DFT results

formula & space group & system & theory & calculated band gap [eV] & experiment \\
\hline
Bi$_4$As$_2$Se$_3$ & P-3m1, no. 164 & -3% uniaxial strain parallel to [1-100] & optB86b-vdW & 0.36 & - \\
Ag$_2$Zn$_2$AlGaS$_6$ & P1, no. 1 & - & DFT-PBEsol & 0.95 & - \\
Sc3S4 & I4/mmm & - & DFT-HSE06 & 0.00 & - \\
InGa$_2$Al$_2$Sb$_5$ & I-4m2, no. 119 & - & DFT-HSE06 & 0.98 & - \\
Zr$_2$SSe$_2$Te & Pm, no. 6 & +2.4% uniaxial strain parallel to [001] & HSE12 & 0.57 & - \\
YGaCO & R-3m & -4.5% uniaxial strain along [1-100] & DFT (LDA) & 0.46 & - \\
AlGa$_3$P$_4$ & P3m1, no. 156 & - & r²SCAN0 & 3.06 & - \\
Mg$_2$WAu$_3$ & P4/mmm, no. 123 & - & r²SCAN+D3(BJ) & 0.00 & - \\
BSe & R-3m, no. 166 & at the lattice parameters of BS & HSE06+D3(BJ) & 2.76 & - \\
Ca$_2$ScS$_3$ & P-3m1, no. 164 & - & DFT-HSE06 & 0.00 & - \\
VNb$_2$Pt & P4$_2$/mmc, no. 131 & - & DFT-HSE06 & 0.00 & - \\
YNaOS & R-3m, no. 166 & at the lattice parameters of YAgOS & DFT-PBEsol & 3.07 & - \\
Y2InGaN4 & Amm2 & - & DFT-HSE06 & 1.56 & - \\
AgPbAlTe$_3$ & Cm, no. 8 & at the lattice parameters of AgCdAlTe$_3$ & r²SCAN0 & 1.87 & - \\
In$_2$AlAs$_2$Bi & Cm, no. 8 & at the lattice parameters of In$_2$AlAs$_2$Sb & vdW-DF-cx & 0.00 & - \\
ZnV$_2$O$_6$ & Amm2, no. 38 & +2% biaxial strain parallel to (001), zero out-of-plane strain & DD-r²SCANH & 4.63 & unstrained ZnV2O6 (C2/m): band gap 2.09 eV (powder, diffuse reflectance) \\
MgBeGe$_2$P$_4$ & I-4, no. 82 & -2% biaxial strain parallel to (110) & DFT-HSE06 & 1.67 & - \\
Rb$_2$ZrBr$_6$ & Fm-3m, no. 225 & - & RS-DDH & 5.02 & - \\
ScGaAl2N4 & P-42m & -1.5% uniaxial strain along [001] & DD-r²SCANH & 4.80 & - \\
Ag$_2$HgSiSe$_4$ & I-42m, no. 121 & +6.75% shear, axes [110] and [001] & SG4 & 0.00 & - \\
Mg$_2$ZrTiN$_4$ & P2/m, no. 10 & - & DFT (LDA) & 0.51 & - \\
LaIr$_2$B$_2$N & I4/mmm, no. 139 & +0.8% uniaxial strain parallel to [001] & optB88-vdW & 0.00 & - \\
Mg$_2$WCu$_3$ & P4/mmm, no. 123 & - & SOGGA & 0.00 & - \\
LaPbO$_2$Br & I4mm, no. 107 & +1% biaxial strain parallel to (001) & DFT-HSE06 & 3.82 & - \\
MoPd$_4$ & I4/m, no. 87 & +3% biaxial strain parallel to (001), zero out-of-plane strain & DFT-PBEsol & 0.00 & - \\
MgZn$_4$Se$_2$Te$_3$ & R3m, no. 160 & - & RS-DDH+SOC & 1.44 & - \\
antiperovskite Co$_3$InN & - & - & M06-SX & 0.00 & - \\
YHf$_2$NbO$_8$ & I-4, no. 82 & - & DFT-r2SCAN & 3.83 & - \\
LaIr$_2$Al$_2$ & I4/mmm, no. 139 & at the lattice parameters of LaIr$_2$Ga$_2$ & DFT (LDA) & 0.00 & - \\
MgRh$_5$ & P-62m, no. 189 & -1% biaxial strain parallel to (0001) & DFT-HSE06 & 0.00 & - \\
NiPtF$_6$ & R-3, no. 148 & -1.5% biaxial strain parallel to (10-10) & B1WC & 3.72 & - \\
ZrNbAlC & P6$_3$mc, no. 186 & - & LDA+SOC & 0.00 & - \\